DFT results

According to HSE, Mo2SnS2Se4 (space group P3m1) has a calculated energy band gap of 0.2 eV.
At the GAM level, Sr4Te3 (space group No. 166) (uniaxial [1-100] strain of -0.8%) shows a strain energy of 0.400 meV atom⁻¹ and an applied uniaxial stress (σ > 0 for tension) of -0.272 GPa.
At the HLE17 level, CsRhS2 (space group R-3m) shows a calculated energy band gap of 1.4 eV.
According to GGA-PBEsol, IrGe (space group No. 62) has an E_f of -0.3 eV atom⁻¹. In experiments on it, the formation enthalpy is -0.3431 eV/atom (direct synthesis calorimetry).
At the GGA-PBEsol level, URuGa5 (space group No. 123) shows a cell length a of 4.289 Å, a cell length c of 6.673 Å, a crystallographic density Dx of 9.304 g/cm^3 and an average nearest-neighbor distance of 2.641 Å. Experimentally, it has c = 6.8 Å (HoGa5Co type).
According to DFT-LDA, RuO4 (space group C2/c) (+1% biaxial strain in the (001) plane) has a volume per atom of 13 Å3/atom.
According to rVV10, C5H8Se3 (space group C2/c) has an E_f of 0.0 eV atom⁻¹.
According to mBEEF, MnRu2PtNi4 (space group No. 123) (remark: doubtful) has an average DOS within approximately ±0.2 eV of the Fermi level of 1.132 states/eV per atom, a spin polarization around the Fermi energy of -45.85 % and a largest atomic spin magnetic moment of 3.543 Bohr magnetons.
At the GGA-PBEsol level, W2Co3Ni3 (space group No. 155) (biaxial ε∥ = +0.75%, (0001) plane) shows a calculated energy band gap of 0.0 eV.
At the HSE level, LiMgLa2Rh2Si4 (space group No. 21) shows an average DOS within approximately ±0.2 eV of the Fermi level of 0.462 states/eV per atom.
According to AM05, CsAuZnSe2 (space group No. 67) (remark: doubtful: it includes the strain energy of another functional's geometry) has an E_f of -0.7 eV atom⁻¹.
At the r²SCAN level, Ba5V5O14 (space group No. 164) ((0001) in-plane biaxial strain of +1.5%, no out-of-plane cell relaxation) shows an average nearest-neighbor distance of 2.045 Å, a d_min(O–first shell) of 1.700 Å and a longest O–neighbour distance in the first coordination sphere of 2.016 Å.
At the r²SCAN level, NaAgMnTe2 (space group No. 8) shows a conduction-band effective mass of 1.14 mₑ.
At the r²SCAN level, Ti2ZrCo3 (space group P4/mmm) shows an average DOS within approximately ±0.2 eV of the Fermi level of 0.786 states/eV per atom, a VRH shear modulus G of 57.74 GPa, a modulus of elasticity (Hill average) of 156.4 GPa, a C11 of 246.9 GPa, a C12 of 176.9 GPa and a C13 of 110.0 GPa.
According to PET-OMat-S (machine-learned potential), Pt2Ga2Sn (space group No. 164) has a volume per atom of 19 Å3/atom.
According to r2SCANh, NaZn2AlSe4 (space group No. 42) has a calculated energy band gap of 2.8 eV.
According to HSE03, Zr4Co2NiZn (space group No. 166) has an average DOS within approximately ±0.2 eV of the Fermi level of 0.815 states/eV per atom.
According to GGA-PBEsol, VNi5As (space group P4/mmm) has a crystallographic density Dx of 8.403 g/cm^3, an average nearest-neighbor distance of 2.400 Å, a cell length a of 3.532 Å, a cell length c of 6.644 Å and a mean first-shell distance at the Ni site of 2.519 Å.
According to HSE06+D3(BJ), C12H24MnN6O2S4 (space group P21/c) (at 2 GPa) has a largest atomic spin magnetic moment of 4.546 Bohr magnetons.
According to AM05, Hf4CO (space group No. 74) (remark: doubtful: it includes the strain energy of another functional's geometry) has an E_f of -1.2 eV atom⁻¹.
According to HSE, Sr4SbNBr2 (space group No. 11) has a volume per atom of 32 Å3/atom.
According to GGA-PBEsol, Ga2Al4N3As3 (space group P3m1) (-0.8% uniaxial strain along [1-100]) has a mean transverse strain ε_trans of 0.244 %.
At the HSE level, strontium dioxide (space group No. 139) (+2% uniaxial deformation along [100], cell otherwise fixed) shows a calculated energy band gap of 4.5 eV.
According to GFN1-xTB (tight binding), ordered Si0.5Ge0.5 (space group No. 51) has a calculated energy band gap of 0.0 eV. Experiment gives Si0.5Ge0.5 (alloy, amorphous) an optical gap of 1.45 eV (film, hydrogenated a-Si,Ge:H, about 50 at.% Ge, glow discharge, Tauc plot).
At the DFT-LDA level, carbon diselenide (space group No. 205) shows an E_f of 1.5 eV atom⁻¹.
At the DFT-LDA level, Mn2Ga2S5 (space group No. 164) (spin-restricted) (remark: doubtful: it includes the strain energy of another functional's geometry) shows a total energy relative to the ferromagnetically initialized calculation of -121.7 meV per Mn atom.
According to GGA-PBEsol, AgAu3Al4O8 (space group No. 166) has a bulk modulus of 185 GPa.
According to HSE, LaMnNP (space group No. 129) (antiferromagnetic order between adjacent (001) planes) has a volume per atom of 15 Å3/atom.
At the r²SCAN level, ordered Sr0.5Ca0.5SO4 (space group No. 148) (uniaxial [0001] strain of +1.6%) shows a calculated energy band gap of 6.9 eV.
At the r²SCAN level, Sc2InTe (space group R3m) shows an E_f of -0.7 eV atom⁻¹.
According to GGA-PBEsol, Nb3Co4Ge4 (space group No. 71) has an E_f of -0.4 eV atom⁻¹.
At the PET-MAD-S 1.6 (machine-learned potential) level, MgTe (space group F-43m) (-1.5% uniaxial strain along [111]) shows a strain energy of 1.069 meV atom⁻¹ and an applied uniaxial stress (σ > 0 for tension) of -0.689 GPa.